We ran r²SCAN on Sr3LaRu2Ta2O12 (No. 2) and found that its mass per unit volume is 7.58 g/cm3, its cohesive energy per atom is 6.41 eV/atom and its total DOS at the Fermi energy is 0.155 per eV per atom.
We ran r2SCAN+rVV10 on AgHg3InTeS4 (No. 1) and found that its atomic volume is 26.6 Å^3/atom.
We ran r²SCAN on Mo3Se4 (R-3) and found that its net spin moment is 0.00 μ_B/atom.
We ran r²SCAN on Ba3AuO4 (Pmma) and found that its ΔHf is -2.25 eV/atom.
We ran r2SCAN+DMFT at 600 K with a fixed double counting on MnSiTe3 (No. 162) (double counting: fixed, kelvin: 600) and found that its magnetic-ion character at the poorer band edge in DMFT, set to 0 if gapless or if a wide band determines the gap is 0.00 %.
When ordered Cd0.5Zn0.5F2 (103) (No. 88) is calculated with r²SCAN, the surface formation energy is 0.60 J/m^2.
We ran HSE06 on In4P3N9 (No. 4) and found that its net spin moment is 0.00 μ_B/atom.
When orthorhombic SrSnO3 (Pnma) is calculated with r²SCAN, the theoretical band gap Eg is 2.63 eV. In the lab, SrSnO3 (Pnma) shows an optical gap of 4.06 eV (perovskite).
We ran r²SCAN on BaRu2Ga5 (No. 12) and found that its net spin moment is 0.00 μ_B/atom.
When Nb3Co2Au3 (No. 123) is calculated with r²SCAN, the maximum local magnetic moment is 1.60 Bohr magnetons, the volume magnetization μ0M is 0.00 T, the abs(P(EF)) is 0.00 % and the min(E_non-FM) − EFM is -56 meV per magnetic atom.
When Sc3CoPt2 (Cmmm) is calculated with r²SCAN, the ΔHf is -1.01 eV/atom.
When SrBeF4 (No. 14) is calculated with HSE06, the theoretical band gap Eg is 10.05 eV.
We ran r²SCAN on CdPt3O6 (No. 65) and found that its electronic dielectric permittivity εel (r2SCAN meta-GGA) is 11.29.
When HgZn2BeTe4 (No. 121) is calculated with r2SCAN+rVV10, the atomic volume is 27.9 Å^3/atom.
When ordered BeTe0.25Se0.75 (No. 31) is calculated with r2SCAN+rVV10, the ΔHf is -0.79 eV/atom.
When Ga2AlGe3As3O18 (No. 102) is calculated with r2SCAN+rVV10, the B0 is 248 GPa.
When Ta2BSe2 (0001) (No. 166) is calculated with r2SCAN+rVV10, the E_vac − EF is 5.34 eV.
When Zr18O4N17 (No. 12) is calculated with PBEsol, the atomic volume is 11.9 Å^3/atom.
When Ni2SiTe (No. 160) is calculated with r²SCAN (remark: the magnetic order is undecided), the net spin moment is 0.02 μ_B/atom.
When Cs3Pt6Sn2Ge4 (Fmmm) is calculated with r²SCAN, the theoretical band gap Eg is 0.00 eV.
We ran r2SCAN+U on Ca11Co8PdGe12O48 (No. 5) and found that its B0 is 139 GPa.
When Ba15GdMgSc15O40 (001) (No. 1) is calculated with r²SCAN, the surface formation energy is 0.99 J/m^2.
When TeO3 (Im-3) is calculated with HSE06, the theoretical minimum vertical gap between the valence and conduction bands is 2.92 eV and the bandgap calculated with spin–orbit coupling (SOC) is 2.86 eV. Experiment gives TeO3 (R-3c) an optical gap of 3.1 eV (at an unstated temperature, by diffuse reflectance).
We ran r²SCAN on Zr2GaSi3 (104) (No. 38) and found that its surface formation energy is 1.42 J/m^2.
When Ti4Sb2Se3S8 (P3) is calculated with r2SCAN+rVV10, the B0 is 25 GPa.
When NaCrTiO4 (No. 14) is calculated with r²SCAN, the ΔHf is -2.76 eV/atom.
When Mg5Rh2Pd (No. 139) is calculated with r²SCAN, the atomic volume is 16.0 Å^3/atom.
When KGe3P3 (No. 12) is calculated with HSE06, the theoretical minimum vertical gap between the valence and conduction bands is 1.66 eV.
We ran r²SCAN on LiSc8(NH)(NH2)3F20 (P1) and found that its STH level depth is 3.13 eV and its EST(h⁺) is 1.57 eV.
When Ca23PbW7PoO48 (No. 2) is calculated with r2SCANh, the theoretical band gap Eg is 1.23 eV.
We ran r²SCAN on Cs8Sn7TeI8O48 (No. 5) and found that its elastic shear modulus is 20 GPa and its Young's modulus (Y) is 53 GPa.
We ran r2SCAN+rVV10 on antiperovskite La3InO (Pm-3m) and found that its elastic shear modulus is 41 GPa and its Young's modulus (Y) is 105 GPa.